Computed values

| formula | space group | case | functional | formation energy from the elements [eV per atom] | measured |
|---|---|---|---|---|---|
| La3InB | Pm-3m | - | DFT-r2SCAN | -0.27 | - |
| ordered Ga0.5Al0.5As | Pna2_1 | - | r2SCAN+rVV10 | -0.51 | - |
| LiCuGa2O4 | Pc | NM calculation | DFT-HSE06 | -1.71 | - |
| Zr4N5Te | P-3m1 | - | DFT-PBEsol | -1.46 | - |
| antimony(III) oxide | R-3c | - | DFT-r2SCAN | -1.31 | Sb4O6 (cubic, Fd-3m): formation enthalpy -1440.6 kJ/mol, or -1.4931 eV/atom (298 K) |
| NaNi2CoO6 | C2/m | - | r2SCAN+U+rVV10 | -1.10 | - |
| Mn2GeO4 | Pnma | - | r2SCAN+U | -2.01 | - |
| Ca4TiN4 | P-43m | - | HSEsol | -0.90 | - |
| NaCa2NTe | P4/mmm | - | DFT-PBEsol | -1.02 | - |
| GaGeSi4Se | P-3m1 | - | r2SCAN+rVV10 | -0.19 | - |
| Ba2H3(BH4) | P3m1 | - | r2SCAN+rVV10 | -0.58 | - |
| Ra4CuAsS3 | P-3m1 | - | DFT-r2SCAN | -1.75 | - |
| Mn10AlSi9N20 | P1 | - | DFT-r2SCAN | -1.01 | - |
| KGdSnO4 | P-42_1m | - | DFT-r2SCAN | -2.48 | - |
| Sr2ZnO3 | Imm2 | - | DFT-r2SCAN | -2.45 | - |
| Cu3Sc2GaO6 | P6322 | - | DFT-r2SCAN | -2.20 | - |
| BaZnSi | P6_3/mmc | - | DFT-r2SCAN | -0.47 | - |
| BiAuO2 | P-1 | - | DFT-r2SCAN | -0.77 | - |
| YMnWO6 | Pna2_1 | - | DFT-r2SCAN | -2.77 | - |
| Zn2SiO4 | Pbca | - | DFT-HSE06 | -2.13 | Zn2SiO4 (willemite, R-3): formation enthalpy -1584 kJ/mol (298 K) |
| Ba2CoSbO6 | Amm2 | - | r2SCAN+U | -2.24 | - |
| WSi2N4 | P6_3/mmc | - | r2SCAN+rVV10 | -1.16 | - |
| Lu2S3 | R-3m | - | r2SCAN+D4 | -2.25 | - |
| Ni3Ti-type TiPd3 | - | - | DFT-r2SCAN | -0.66 | formation enthalpy -260 kJ/mol (powder, direct synthesis calorimetry) |